According to HSE06, Pb_Cd in cinnabar-phase CdTe (site fraction 1/12) has a theoretical largest gap near EF of 1.039 eV and a theoretical HOMO-LUMO energy gap ΔEHL of 1.039 eV. Experiment gives undoped CdTe (zinc blende, F-43m) a band gap of 1.47 eV (298 K).
At the HSE06 level, Tl_Pb (3-fold site) in minium (Pb3O4) (site fraction 1/12) shows a theoretical largest gap near EF of 1.019 eV, a theoretical HOMO-LUMO energy gap ΔEHL of 1.019 eV, a net spin magnetic moment per cell of 1 Bohr magnetons and a largest atomic spin magnetic moment of 0.151 Bohr magnetons. As measured, undoped Pb3O4 (P42/mbc) has a band gap of 2.1 eV (powder, optical).
According to DD-PBE0, Ga6As5Sb [Pm] has a theoretical largest gap near EF of 0.407 eV and a theoretical HOMO-LUMO energy gap ΔEHL of 0.407 eV.
According to HSE06, As_N in NiCa2N2 [I4/mmm] (site fraction 1/12) has a theoretical largest gap near EF of 1.690 eV, a theoretical HOMO-LUMO energy gap ΔEHL of 1.690 eV, a net spin magnetic moment per cell of 0.000 Bohr magnetons and a largest atomic spin magnetic moment of 1.338 Bohr magnetons.